Simulation summary

formula	symmetry	system	measured	functional	result
ScInGa2N4	P3m1, no. 156	-	-	HSE06	calculated Eg (direct) 2.241 eV
Ga5PAs2Sb2	Imm2	-	-	r²SCAN	calculated Eg (direct) 0.487 eV
AlGeTe3	P-31m, no. 162	on the lattice of AlSiTe3	-	HSE06	calculated Eg (direct) 1.588 eV
BeZn3S2Se2	Cmm2, no. 35	+1% biaxial strain in the (001) plane	-	r²SCAN	calculated Eg (direct) 2.690 eV
MgLi2SnTe4	I-4, no. 82	-	-	rev-vdW-DF2	calculated Eg (direct) 1.247 eV
GaAl2As3	P3m1	-	-	HSE06	calculated Eg (direct) 2.034 eV
LiAgPb2I6	R3, no. 146	-	-	DSH	calculated Eg (direct) 3.668 eV
h-MgO	P63/mmc	+1.5% biaxial strain in the (11-20) plane, other dimensions held	unstrained MgO (rock-salt, Fm-3m): band gap 7.8 eV (approximate)	r²SCAN	calculated Eg (direct) 3.943 eV
LiSrP	P-6m2, no. 187	+2.4% biaxial strain in the (11-20) plane, other dimensions held	-	HSE06	calculated Eg (direct) 1.707 eV; strain energy per atom 8.671 meV atom⁻¹; mean biaxial stress (tension positive) 2.443 GPa
M'-YTaO4	P2/c	+2% biaxial strain in the (100) plane, other dimensions held	unstrained YTaO4 (C2/c): band gap 5.0 eV (transmittance)	CAM-B3LYP	calculated Eg (direct) 9.234 eV
Al2ZrO5	Cmcm	-1% biaxial strain in the (001) plane	-	evGW0@r²SCAN	calculated Eg (direct) 7.571 eV
Sr3In2O6	I4/mmm, no. 139	-	-	HSE06	calculated Eg (direct) 3.188 eV
Cd4SSe3	Cm, no. 8	-	-	evGW0@r²SCAN	calculated Eg (direct) 1.760 eV
Zn2GeSiSb4	I-4, no. 82	-	-	TASK	calculated Eg (direct) 0.861 eV
Mg2Cd3ZnTe6	P-4m2, no. 115	-	-	PBEsol	calculated Eg (direct) 1.200 eV
BaBi2O4	R-3m	-	-	revM06	calculated Eg (direct) 5.180 eV
As2Se3	C2/m	-1% uniaxial strain along [010]	unstrained As2Se3 (phase not stated): smallest direct gap 2.0 eV (single crystal, 300 K, optical absorption)	rVV10	calculated Eg (direct) 0.575 eV
cubic GaN	-	+0.75% uniaxial strain along [111]	unstrained GaN (zincblende, F-43m): band gap 3.23 eV (298 K)	PBEsol	calculated Eg (direct) 1.687 eV
MgZn3O4	P3m1, no. 156	+0.75% uniaxial strain along [0001]	Mg0.25Zn0.75O (alloy, wurtzite, P63mc): band gap 3.8 eV (film, 300 K, optical absorption)	PBE0	calculated Eg (direct) 3.604 eV
Na2ThAs2	P-3m1, no. 164	+2.4% biaxial strain in the (11-20) plane	-	HSE06	calculated Eg (direct) 2.080 eV; strain energy per atom 8.054 meV atom⁻¹; mean biaxial stress (tension positive) 1.954 GPa
Cs2Li2SSe	P4mm, no. 99	-	-	RS-DDH	calculated Eg (direct) 3.945 eV
CuBC4N4	P-43m, no. 215	-2.4% biaxial strain in the (001) plane, other dimensions held	-	mTASK	calculated Eg (direct) 4.161 eV
Zr2PtS6	P-3m1, no. 164	+3% uniaxial strain along [1-100], other dimensions held	-	TASK	calculated Eg (direct) 1.794 eV
YVO4	P2/c, no. 13	on the lattice of InVO4	unstrained YVO4 (I41/amd): band gap 3.8 eV	rev-vdW-DF2+U	calculated Eg (direct) 2.442 eV